Simulation summary

HfPbSi2O8 (P3) by MACE-MPA-0 (machine-learned potential) (remark: without LO-TO splitting) → highest Γ-point phonon frequency 1011 1/cm
SrLi2Pd (Cmcm) by MACE-MPA-0 (machine-learned potential) (remark: without LO-TO splitting) → highest Γ-point phonon frequency 334 1/cm
C10H10Cl4N2Pt (C2/m) by rVV10 (remark: without LO-TO splitting) → highest Γ-point phonon frequency 3151 1/cm
ZrGeO4 (I41/amd) by r2SCAN (remark: without LO-TO splitting) → highest Γ-point phonon frequency 909 1/cm [observed: ZrGeO4 (I41/a): highest zone-centre phonon 802 cm⁻¹ (powder, Raman spectroscopy)]
C4Cl3CoO4Pb (R3) by HSE06+D3 (remark: without LO-TO splitting) → highest Γ-point phonon frequency 2235 1/cm
La2Bi2In2O (I4/mmm) by PBEsol (remark: without LO-TO splitting) → highest Γ-point phonon frequency 360 1/cm
MgSn3 (Pm-3m), at the lattice parameters of LaSn3 by MACE-MPA-0 (machine-learned potential) (remark: without LO-TO splitting) → highest Γ-point phonon frequency 110 1/cm
CaBiS2Br (C2/m) by MACE-MPA-0 (machine-learned potential) (remark: without LO-TO splitting) → highest Γ-point phonon frequency 305 1/cm
RuCu3Al5 (I-4m2) by PET-OMat-S (machine-learned potential) (remark: without LO-TO splitting) → highest Γ-point phonon frequency 361 1/cm
NbPbAs (P4/nmm) by SevenNet-l3i5 (machine-learned potential) (remark: without LO-TO splitting) → highest Γ-point phonon frequency 228 1/cm
TaNbFe (Fmmm) by PBEsol (remark: without LO-TO splitting) → highest Γ-point phonon frequency 301 1/cm
ordered Mg0.5Cd0.5S0.75Se0.25 (Cmm2) by MACE-MPA-0 (machine-learned potential) (remark: without LO-TO splitting) → highest Γ-point phonon frequency 303 1/cm